Computed values

vdW-DF3-opt1 run on Hg5ZnS2Te4 (P3m1) (remark: doubtful: it includes the strain energy of another functional's geometry) finished: formation energy from the elements = -0.14 eV atom⁻¹
PBEsol+DMFT run on V3Fe4 (I4/mmm) finished: maximum PM-phase persistent d-shell moment = 1.180 Bohr magnetons, instantaneous d-shell moment (maximum over sites) = 2.032 Bohr magnetons, effective mass enhancement = 2.637
r²SCAN+D3(BJ) run on TaLuS4 (P2/m), keeping the ScTaS4 lattice finished: ⟨dNN⟩ = 2.462 angstrom, avg. NN distance at the Lu site (6 neighbors) = 2.599 angstrom
DFT-r2SCAN run on Cu2Ni3Co (P-3m1) finished: mean atomic volume = 10.9 Å^3/atom
DFT-PBEsol run on ZnPdC4N4 (P4_2/mcm), P = 3 GPa finished: mean atomic volume = 17.1 Å^3/atom
GW (G0W0@HSE06) run on C20H10N2 (P-1), P = 4 GPa finished: calculated minimum direct band gap = 2.057 eV
DFT-r2SCAN run on PtNi3Ge2 (P-6m2) finished: mean atomic volume = 12.8 Å^3/atom
PET-OMat-S (machine-learned potential) run on Zn2Hg2MgTe5 (C222_1) finished: formation energy from the elements = -0.42 eV atom⁻¹
r²SCAN+D3(BJ) run on α-tungsten(VI) chloride, P = 6 GPa finished: mean atomic volume = 20.6 Å^3/atom [measured: WCl6 (R-3) at ambient pressure: volume = 25.50 Å³/atom (diffraction)]
DFT-PBEsol run on K3CsCl8F4 (I4/mmm) (remark: doubtful) finished: hole effective mass (harmonic mean over directions) = 2.224 mₑ
GLLB-SC run on TlNO2 (thallous nitrite) (P3_121), -1.2% biaxial strain parallel to (0001) finished: calculated band gap = 3.31 eV
DFT-PBEsol run on La3FeGaS7 (P63), spins alternating (0001) planes (remark: doubtful: the cells may be in different spin or electronic states, so their differences needn't come from the stated change) finished: total energy with respect to the ferromagnetically initialised solution = 83.56 meV per Fe atom
rev-vdW-DF2 run on TiAsSe4 (P2/m) (remark: doubtful: the k-mesh, or the interpolation on it, may be too coarse) finished: average DOS within approximately ±0.2 eV of the Fermi level = 0.463 states/eV per atom
SevenNet-l3i5 (machine-learned potential) run on SnCaSeO6 (P312) finished: Hill-averaged shear modulus GH = 45.01 GPa, E_VRH = 117.2 GPa, stiffness matrix element C11 = 220.1 GPa, stiffness matrix element C12 = 108.7 GPa, stiffness matrix element C13 = 52.24 GPa, stiffness matrix element C33 = 107.6 GPa
SevenNet-l3i5 (machine-learned potential) run on SrSnO3 (Imma), -2% biaxial strain in the (100) plane finished: E(ε) − E(0) = 10.77 meV/atom, mean biaxial stress (tension positive) = -6.465 GPa
EAM (force field) run on Au6CuPd (I4/mmm) finished: compression modulus = 166 GPa
r²SCAN+rVV10 run on Fe3Cr5Mn3Si5 (R3m), +3% biaxial strain parallel to (0001) (remark: doubtful) finished: net magnetic moment μ = 1.43 Bohr magnetons per atom
DFT-r2SCAN run on Cd4SSe2Te (P4/mmm), at 4.5 GPa finished: calculated band gap = 0.00 eV
r²SCAN+SOC run on ZnPd3Sr2Ge4 (P-4m2), ε_[001] = -1%, uniaxial finished: mean atomic volume = 19.8 Å^3/atom
r²SCAN+D3(BJ)-ATM run on Zn2CaCs2S4 (C2/m), ε_[010] = -1%, uniaxial finished: E(ε) − E(0) = 0.523 meV/atom, stress along the uniaxial loading direction (positive for tension) = -0.644 GPa
DFT-PBEsol run on In3Al2P2As3 (Imm2) finished: electron effective mass m* = 0.06 mₑ
HSE12 run on Ag4Co3Sr2 (Fmmm) (remark: not the ground state) finished: average DOS within approximately ±0.2 eV of the Fermi level = 0.233 states/eV per atom, spin polarization ratio near the Fermi energy = 9.21 %, highest spin moment of any atom = 1.931 Bohr magnetons
DFT-PBEsol run on FeMnRb2C6N6 (Fm-3m), ε_[111] = +1%, uniaxial finished: mean atomic volume = 15.1 Å^3/atom
DFT-PBEsol run on Ga4SnSb2Te (Fmm2) finished: mean atomic volume = 29.1 Å^3/atom